First-principles data

Formula & Space group & System & experimental value & Theory & Remark & Result \\
\hline
ordered Ge$_{0.5}$Si$_{2.5}$N$_4$ & Pm & uniaxial [010] strain of -1% & - & PBE & - & volume 10.9 Å³/atom \\
lead mercury selenide PbHgSe$_2$ & P3m1 & - & - & PBE & - & volume 35.2 Å³/atom \\
Sb$_2$AlAs$_3$ & I-4m2 & using the In$_2$AlAs$_3$ cell parameters & - & PBEsol & - & theoretical band gap 0.00 eV \\
sodium titanium manganese oxide Na$_2$Ti$_7$Mn$_2$O$_{19}$ & C2/m & - & - & r2SCAN & - & net magnetic moment 0.00 μB/atom \\
TaVO5 & Cmcm & at 4 GPa & - & r2SCAN & - & lattice constant a 6.898 Å; lattice constant b 8.719 Å; lattice constant c 6.989 Å; density 4.928 g/cm³; mean distance to the nearest neighbour 1.794 Å; shortest distance from O to its first shell of neighbours 1.739 Å \\
normal spinel magnesium aluminate & - & - & - & PBEsol & - & lowest optical phonon at the zone centre (negative if imaginary) 254.4 cm⁻¹ \\
ordered In$_{0.75}$Ga$_{0.25}$P & Cm & +1% equibiaxial strain in (100) & - & PET-MAD-S 1.6 (machine-learned potential) & - & energy relative to the unstrained cell 2.290 meV/atom; mean in-plane stress, positive in tension 1.461 GPa \\
Co-Pt compound CoPt & Pm-3m & - & CoPt (P4/mmm): ordered moment 1.7 μB (powder, for Co, neutron diffraction) & revTPSS & - & density of states within about 0.2 eV of the Fermi level 1.350 states/eV per atom; spin polarisation near the Fermi level -85.63 %; largest spin moment on one atom 1.996 μB \\
Sr2HfNbO6 & P4/mmm & - & - & PBE & - & volume 13.8 Å³/atom \\
brownmillerite Sr2In2O5 & Ima2 & - & - & optB88-vdW & doubtful: it includes the strain energy of another functional's geometry & formation energy -2.42 eV/atom \\
ordered Ga$_{0.75}$In$_{0.25}$P & P3m1 & - & - & PBEsol & - & hole mass (harmonic mean over directions) 0.258 m_e \\
lonsdaleite (carbon) & P6$_3$/mmc & -1% equibiaxial strain in (0001) & - & LCBOP (force field) & - & lowest optical phonon at the zone centre (negative if imaginary) 707.0 cm⁻¹ \\